DFT results

- Ga1 In1 S1 Se2 (space group No. 9), ε_biax = -0.5% in the (010) plane: r²SCAN (remark: without LO-TO splitting) ω_max(Γ) 381 cm^-1
- Br3 F1 (space group No. 36), at 4 gigapascals: HSE06+D3 (remark: without LO-TO splitting) ω_max(Γ) 467 cm^-1
- In2Si2O7 (space group C2/m), -1% uniaxial strain along [001]: SOGGA (remark: without LO-TO splitting) ω_max(Γ) 1136 cm^-1; vs experimental value: unstrained In2Si2O7 (C2/m): highest zone-centre phonon 1175 cm⁻¹ (infrared spectroscopy)
- As2 S1 Sc3 (space group No. 164): GGA-PBEsol (remark: without LO-TO splitting) ω_max(Γ) 305 cm^-1
- Ag2 Au1 O6 Pd3 (space group No. 10): GGA-PBEsol (remark: without LO-TO splitting) ω_max(Γ) 602 cm^-1
- GaNbO4 (space group F-43m): GGA-PBEsol (remark: without LO-TO splitting) ω_max(Γ) 1015 cm^-1
- Hf2 In1 N1 (space group No. 194), ε_biax = +2% in the (112̄0) plane: PET-MAD-S 1.6 (machine-learned potential) (remark: without LO-TO splitting) ω_max(Γ) 527 cm^-1
- Ni3Sb (space group Pm-3m): SevenNet-0 (machine-learned potential) (remark: without LO-TO splitting) ω_max(Γ) 196 cm^-1